Simulation summary

crystal, symmetry, case, experiment, method, remark, atomic volume [Å3/atom]
LiMnPO4, Pnma, -, volume 10.81 Å³/atom (diffraction), PET-OMat-S (machine-learned potential), not the ground state, 11.2
monoclinic ordered Sn0.4Ge0.6Te, C2/m, -, -, PBE, -, 29.6
orthorhombic ordered AgCl0.6I0.4, Immm, under biaxial strain of +1% in the (001) plane, -, PET-OMat-S (machine-learned potential), -, 25.0
cubic ScSn3Si4, Pm-3m, under biaxial strain of +0.75% in the (001) plane, -, GFN1-xTB (tight binding), -, 18.2
cubic TaFe2, Fd-3m, -, -, SevenNet-0 (machine-learned potential), -, 13.0
rhombohedral TaTiSi2, R-3m, -, -, PET-OMat-S (machine-learned potential), -, 16.8
Pb2BiNbO6, P4/mmm, at 6 GPa, -, PBEsol, -, 14.4
monoclinic ordered Sn0.1875Si0.3125Ge0.5, Cm, "Cm-type order, 29% pairs of dissimilar atoms", -, PBE, -, 24.8
33R-SiC, R3m, -, SiC (P3m1): volume 10.34 Å³/atom (diffraction), PET-OMat-S (machine-learned potential), -, 10.5
monoclinic W2As3, C2/m, -0.8% uniaxial strain parallel to [100], -, PBE, -, 17.7
monoclinic PtNi3SiGe3, Pm, -, -, PBE, -, 14.2
orthorhombic ScZrTaV, Pmm2, under biaxial strain of +0.75% in the (001) plane, -, PBEsol, -, 18.6
trigonal Cu2ZrP2, P-3m1, under biaxial strain of +1.6% in the (0001) plane, -, PBEsol, -, 15.4
monoclinic ordered Cd0.5Zn0.5S0.2Te0.8, Cm, under biaxial strain of -1% in the (100) plane, -, MACE-MPA-0 (machine-learned potential), -, 30.7
MoIn2B2, Imm2, -, -, PET-MAD-S 1.6 (machine-learned potential), -, 15.6
rhombohedral ordered Cd0.2Zn0.8S0.6Se0.4, R3m, -, -, optB88-vdW, -, 22.3
tetragonal TaRu2Co, P4/mmm, -, -, rSCAN, -, 13.6
monoclinic SbGaSe2Te, Cm, -, -, PBE+D3(BJ), -, 25.5
orthorhombic NbPSe, Immm, +1% uniaxial strain parallel to [010], unstrained NbPSe (Immm): volume 17.15 Å³/atom (diffraction), PBEsol, -, 17.1
monoclinic MoIrSe4, P2/m, -, -, rVV10, -, 21.7
monoclinic Ga2AlPAs2, Cm, under biaxial strain of +1% in the (001) plane, -, PBEsol, -, 22.1
CuAu-ordered CuInSe2, -, under biaxial strain of -2% in the (001) plane, unstrained CuInSe2 (I-42d): volume 24.29 Å³/atom (diffraction), PET-OMat-S (machine-learned potential), -, 25.0
cubic perovskite RbPbBr3, -, under 2 GPa pressure, -, SCAN, -, 38.0
monoclinic ordered In0.75Ga0.25N, Pm, -, -, PBE, -, 14.9
Ti2WMoSi4, Pm, -, -, PET-MAD-S 1.6 (machine-learned potential), doubtful: it relaxed to a cell whose proportions differ from the given one's by over 8%, 14.3
B1 InN, -, -, InN (P63mc): volume 15.39 Å³/atom (diffraction), r2SCAN, -, 12.6
Sn2SeTe, R-3m, -, -, PBEsol, -, 28.5
orthorhombic PdCuSnBi, Pmm2, -, -, PET-OMat-S (machine-learned potential), -, 21.4
trigonal Sn2GeS3, P-3m1, -, -, SevenNet-l3i5 (machine-learned potential), -, 23.4
monoclinic InScO3, C2/m, -, -, SevenNet-0 (machine-learned potential), -, 13.1
orthorhombic Ga2AsCl, Pmn2_1, under biaxial strain of -2% in the (001) plane, -, PET-MAD-S 1.6 (machine-learned potential), -, 26.1
rhombohedral Ni3In2, R-3m, -, -, PBE, -, 15.6